Simulation summary

GW (G0W0@PBE) gives rhombohedral B2NP (space group R3m) (ε_biax = +2% in the (0001) plane) a calculated minimum direct energy gap of 2.388 eV.
Measurements on YCrO3 (Pnma) find an ordered moment of 2.96 μB (for Cr, 4.2 K). LDA (VWN)+U gives orthorhombic yttrium chromite (magnetic ordering: ferromagnetic) a max. atomic spin moment ms of 2.613 μ_B.
vdW-DF2 predicts that monoclinic Si2GeO6 (space group C2) (ε_biax = -1% in the (001) plane) has a cell volume per atom of 13 A^3/atom.
GGA-PBEsol predicts that an ultrathin sheet of VHfS2Se2 (+1% uniaxial strain along the shortest lattice vector) has an in-plane transverse strain of -0.192 %.
optB88-vdW gives Cs2PtH3F3 (space group Fmm2) an effective mass of electrons of 2.13 mₑ.
Measurements on unstrained LaP (Fm-3m) find a volume of 27.34 Å³/atom (diffraction). PET-OMat-S (machine-learned potential) predicts that rocksalt lanthanum phosphide (ε_biax = +2.4% in the (001) plane) has a cell volume per atom of 29 A^3/atom.
LDA predicts that MnWCoNi (space group Fmmm) has a N(EF) of 1.365 states/eV per atom.
As measured, unstrained Pb2ScNbO6 (alloy, Pm-3m) has a band gap of 3.2 eV (optical absorption edge). AM05 gives orthorhombic lead scandium niobate (Pb2ScNbO6) (space group Amm2) (with the lattice vectors of Pb2InNbO6) a calculated band gap of 2.9 eV.
LDA+SOC gives cubic ordered Sn0.5Ge0.5 (space group F-43m) (remark: doubtful) an electronic density of states near the Fermi level (within about 0.2 eV) of 0.040 states/eV per atom.
PET-OMAD-S (machine-learned potential) gives PdAu (space group R-3m) (+1% biaxial strain in the (0001) plane) a cell volume per atom of 16 A^3/atom.
GGA-PBE gives rhombohedral ordered Hf0.5Zr0.5 (space group R-3m) a lattice constant a of 3.187 Å, a cell parameter along the c axis of 15.62 Å, a theoretical density of 9.776 g/cm^3, a mean nearest-neighbour distance of 3.187 Å and a minimum pair distance r_min around Zr sites of 3.187 Å.
r²SCAN predicts that monoclinic Cr4GeO8 (space group C2/m) has a max. atomic spin moment ms of 2.930 μ_B.
GGA-PBEsol predicts that rocksalt indium(III) nitride (space group Fm-3m) has a Hill shear modulus of 104.2 GPa, a Young's modulus (Voigt–Reuss–Hill average) of 261.6 GPa, an elastic modulus C11 of 286.4 GPa, an elastic modulus C12 of 124.0 GPa and an elastic modulus C44 of 123.1 GPa.
GGA-PBEsol gives orthorhombic ruthenium ditelluride a calculated minimum direct energy gap of 1.052 eV.
Stillinger-Weber (force field) gives trigonal ordered CdS0.75Se0.25 (space group P3m1) (ε_biax = -1.5% in the (0001) plane) a cell volume per atom of 25 A^3/atom.
PBE+D3(BJ) gives orthorhombic AlB7N8 (space group Cmm2) (uniaxial [100] strain of -1%) a lattice constant a of 5.135 Å, a b-axis lattice constant of 12.94 Å, a cell parameter along the c axis of 4.492 Å, a theoretical density of 2.389 g/cm^3, a mean nearest-neighbour distance of 1.466 Å and a minimum first-shell coordination distance d_min of Al of 1.682 Å.
r²SCAN predicts that tetragonal Cs2BaSnBr2Cl4 (space group I4/mmm) has a calculated minimum direct energy gap of 3.611 eV.
optB88-vdW gives tetragonal SrSnO2 (space group P4mm) a cell volume per atom of 18 A^3/atom.
GGA-PBE gives Ba2SrSn3O9 (space group Cmmm) (remark: doubtful: it includes the strain energy of another functional's geometry) a heat of formation of -2.0 eV atom⁻¹.
GGA-PBEsol predicts that orthorhombic TiTaO4 (space group Pmn21) (ε_biax = +2% in the (100) plane) has a calculated band gap of 0.0 eV.
GGA-PBE predicts that BAl3N4 (space group P3m1) has a lowest zone-center optical phonon frequency (negative if imaginary) of 161.0 cm⁻¹ and a one-third of the trace of the high-frequency dielectric tensor of 4.739.
MACE-MPA-0 (machine-learned potential) predicts that monoclinic IrNi3Ge2Si2 (space group Pm) (ε_biax = +3% in the (001) plane) has a strain-induced change in total energy of 15.43 meV per atom and a direction-averaged in-plane stress σip (positive for tension) of 5.792 GPa.
WC gives L12 trinickel silicide (pressurized to 2.5 GPa) a Fermi velocity averaged over the Fermi surface of 1.692 10⁵ m/s.
As measured, YSn3 (Pm-3m) has a formation enthalpy of -209.2 kJ/mol, or -0.5421 eV/atom (calorimetry). r²SCAN predicts that cubic YSn3 has a heat of formation of -0.4 eV atom⁻¹.
PET-OMAD-S (machine-learned potential) predicts that monoclinic Mo2Re2ZnAl (space group Cm) has a Hill shear modulus of 83.41 GPa, a Young's modulus (Voigt–Reuss–Hill average) of 221.9 GPa, a Hill-averaged Poisson ratio of 0.330, a longitudinal wave velocity of the polycrystalline aggregate of 5.125 km/s, a transverse acoustic velocity vT in polycrystalline form of 2.580 km/s and a Debye temperature from elastic constants of 353.2 K.
WC predicts that rhombohedral Li4PCl (space group R-3m) has a calculated minimum direct energy gap of 0.688 eV.
PBE+D3(BJ) gives CsBiO2 (space group R-3m) a hole effective mass (harmonic mean over directions) of 1.433 mₑ, a Hill shear modulus of 36.12 GPa, a Young's modulus (Voigt–Reuss–Hill average) of 92.26 GPa, an elastic modulus C11 of 130.7 GPa and an elastic modulus C12 of 44.06 GPa.
LDA predicts that orthorhombic KCoO2 (space group Cmme) (ε_biax = +1% in the (001) plane) has a max. atomic spin moment ms of 2.211 μ_B, a strain-induced change in total energy of 1.767 meV per atom and a direction-averaged in-plane stress σip (positive for tension) of 2.124 GPa.
PET-OMat-S (machine-learned potential) gives AgCu2Sn (space group P-6m2) a cell volume per atom of 17 A^3/atom.
r2SCAN+rVV10 predicts that CdSbTe3 (space group C2/m) has a calculated band gap of 0.0 eV.
LDA predicts that trigonal PtSnV2Se8 (space group P3m1) has an electronic density of states near the Fermi level (within about 0.4 eV) of 0.532 states/eV per atom, a spin polarization near the Fermi level of 60.42 % and a max. atomic spin moment ms of 1.211 μ_B.
GGA-PBE predicts that orthorhombic PtRuGeSi (space group Pmc21) has a theoretical density of 10.88 g/cm^3, a mean nearest-neighbour distance of 2.446 Å, a lattice constant a of 3.233 Å, a b-axis lattice constant of 6.512 Å, a cell parameter along the c axis of 5.756 Å and an average distance from the Ru site to its 10 nearest neighbors of 2.686 Å.